How well do first-principles methods describe Nd2O2S (P-3m1)?

### Lattice constant c
| source | value | notes |
|---|---|---|
| expt. | 6.788 Å | powder XRD |
| expt. | 6.79 Å | hexagonal |
| expt. | 6.752 Å | powder, XRD pattern fitting |
| PBEsol | 6.694 Å | calculated |
| PBE | 6.806 Å | calculated |

### Lattice constant a
| source | value | notes |
|---|---|---|
| expt. | 3.94 Å | powder, XRD pattern fitting |
| PBEsol | 3.887 Å | calculated |
| PBE | 3.95 Å | calculated |

### Formation energy
| source | value | notes |
|---|---|---|
| expt. | -1734 kJ/mol, or -3.594 eV/atom | formation enthalpy, powder, average of compiled experimental values |
| r2SCAN+rVV10 | -3.422 eV/atom | calculated |
| r2SCAN | -3.376 eV/atom | calculated |
| MACE-MPA-0 (machine-learned potential) | -3.194 eV/atom | calculated |
| HSE06 | -3.237 eV/atom | calculated |
| PBE | -3.045 eV/atom | calculated |

### Volume
| source | value | notes |
|---|---|---|
| expt. | 18.31 Å³/atom | diffraction |
| PBEsol | 17.51 Å³/atom | calculated |
| PET-OMat-S (machine-learned potential) | 18.79 Å³/atom | calculated |
| HSE06 | 18.54 Å³/atom | calculated |
| MACE-MPA-0 (machine-learned potential) | 18.66 Å³/atom | calculated |
| r2SCAN | 18.67 Å³/atom | calculated |
| r2SCAN+rVV10 | 18.48 Å³/atom | calculated |
| PBE | 18.39 Å³/atom | calculated |
| SevenNet-0 (machine-learned potential) | 18.82 Å³/atom | calculated |

### Band gap
| source | value | notes |
|---|---|---|
| expt. | 4.28 eV | optical gap, at an unstated temperature |
| v2-sregTM | 1.06 eV | calculated |
| PBEsol | 0.00 eV | calculated |
| MS0 | 2.33 eV | calculated |
| PBE | 0.30 eV | calculated |
| PBEsol+SOC | 0.00 eV | calculated |
| r2SCAN-L | 1.21 eV | calculated |
| sX-LDA | 3.58 eV | calculated |
| r2SCAN | 1.45 eV | calculated |
| HSE06 | 3.54 eV | calculated |
| TASK | 0.49 eV | calculated |

### Density
| source | value | notes |
|---|---|---|
| expt. | 6.22 g/cm³ | - |
| expt. | 6.46 g/cm³ | 293 K |
| expt. | 6.47 g/cm³ | X-ray |
| PBE | 6.21 g/cm³ | calculated |
| PBEsol | 6.685 g/cm³ | calculated |
| HSE06 | 6.31 g/cm³ | calculated |
| r2SCAN+rVV10 | 6.33 g/cm³ | calculated |
| r2SCAN | 6.27 g/cm³ | calculated |